PET-OMat-S (machine-learned potential) predicts that C6 Hf1 Mo3 Ta2 (Pm, No. 6) has an isotropic shear modulus μ (Hill approximation) of 143.2 GPa and a VRH-averaged elastic modulus E of 369.3 GPa.
DFT (PBEsol) predicts that Ag1 Cu2 Sn1 (F-43m, No. 216) (at a pressure of 8 GPa) has a unit-cell parameter a of 6.164 Å, a density of 10.03 g cm⁻³, a mean nearest-neighbour (NN) spacing of 2.669 Å, a shortest bond length from Sn to its first coordination sphere of 2.669 Å, a d_max from Sn to its first coordination shell of 2.669 Å and a (V − V0)/V0 of -5.774 %.
r2SCAN+D3(BJ) predicts that Se (Pbam) (remark: doubtful: it includes the strain energy of another functional's geometry) has a ΔE relative to P3221 of 181.3 meV atom⁻¹.
rigid-ion Morse (force field) gives BST50 (BaSrTi2O6) (P4/mmm, No. 123) ((001) plane strained biaxially by +1.5%, remaining dimensions unchanged) a strain-induced change in total energy of 6.087 meV atom⁻¹ and an average in-plane stress (tensile positive) of 5.016 GPa.
DFT (PBEsol) gives eskolaite (chromia) (-1% isotropic strain within the (10-10) plane) a cell volume per atom of 9.2 Å^3/atom. In experiments on unstrained Cr2O3 (R-3c), the volume is 9.62 Å³/atom (diffraction).
DFT (PBEsol) predicts that Co5Ge2Si3 (P4/mmm) (+0.75% biaxial strain in the (001) plane) has a density of states within about 0.2 eV of the Fermi energy of 0.671 states/eV per atom, a spin polarization P close to the Fermi level of -28.74 %, a largest local magnetic moment (spin contribution) of 0.550 Bohr magnetons, a strain-induced change in total energy of 1.008 meV atom⁻¹ and an average in-plane stress (tensile positive) of 1.537 GPa.
DFT (PBEsol) gives Al1 Cu2 In1 Te4 (I-4, No. 82) (uniaxial strain ε = +2.4% along [110]) a c lattice constant of 11.97 Å, a density of 5.702 g cm⁻³, a mean nearest-neighbour (NN) spacing of 2.597 Å, a shortest bond length from Te to its first coordination sphere of 2.552 Å, a d_max from Te to its first coordination shell of 2.811 Å and an average Poisson strain of -0.746 %.
DFT (PBE) gives Gd1 Ni1 (Cmcm, No. 63) a cell volume per atom of 20.6 Å^3/atom. Experimentally, it has a volume of 20.62 Å³/atom (diffraction).
r2SCAN+rVV10+SOC predicts that Cd1 F1 P1 Pb1 (P4/nmm, No. 129) (remark: without LO-TO splitting) has a top zone-centre optical mode of 296 cm^-1.
DFT (PBE) gives LiFePO4 (Pnma) (+1.6% biaxial strain in the (100) plane, other dimensions held) (remark: not the ground state) a net spin moment of 0.57 μB/atom. In the lab, unstrained LiFePO4 (orthorhombic olivine, Pnma) shows a saturation moment per atom of 0.6286 μB (single crystal, in a saturating field, 5 K, pulsed-field magnetization).
RPBE+D3 gives Ga4 Se3 Te1 (P3m1, No. 156) ((0001) plane strained biaxially by -3%, remaining dimensions unchanged) a strain-induced change in total energy of 17.57 meV atom⁻¹ and an average in-plane stress (tensile positive) of -3.647 GPa.
DFT-LDA gives a 2D slab of chromium(III) chloride (CrCl3) (using the CrBr3 cell parameters) a largest local magnetic moment (spin contribution) of 2.756 Bohr magnetons.
PET-MAD-S 1.6 (machine-learned potential) gives CdZnTe2 (P3m1) a cell volume per atom of 31.8 Å^3/atom.
rSCAN predicts that Hf2 N2 O1 (C2/c, No. 15) has an effective mass of electrons of 0.78 m_e.
DFT (PBEsol) gives vanadium-gallium (V3Ga) (Cmmm, No. 65) a density of states within about 0.2 eV of the Fermi energy of 1.095 states/eV per atom and a Fermi velocity averaged over the Fermi surface of 3.006 10⁵ m/s.
DFT (PBE) predicts that Lu2 Mo1 N2 O2 (P-6m2, No. 187) (at a pressure of 2.5 GPa) has a cell volume per atom of 13.2 Å^3/atom.